DFT results

Compound	Space group	Case	expt.	Method	Electron affinity χ [eV]
LaCuO2	-	slab model of the (11-20) surface, thickness: approx. 8 Å	-	revTPSS	1.41
Cs2SeBr6(111) slab	Fm-3m, No. 225	18.5-Å-thick slab	-	LDA	4.53
antifluorite Mg2Ge(111) slab	-	18.4-Å-thick slab	-	PW91	2.87
Sc4AlInN6(010) slab	C2/m, No. 12	14.1-Å-thick slab	-	GGA-PBE	2.86
K4BePAs(11-20) slab	R3m, No. 160	8.5-Å-thick slab	-	GGA-PBE	2.50
WS2	P63/mmc, No. 194	two-dimensional crystal, 1 monolayer	WS2 (R3m): electron affinity 3.62 eV (film, 1 layer, inverse photoemission with UPS)	HSE06@PBE	3.41
wurtzite SnC(11-20) slab	-	7.1 Å film with H-terminated surfaces	-	GGA-PBEsol	2.20
AlNbO4	Cmmm	(010) surface, 9.7 Å film	-	HSE	5.23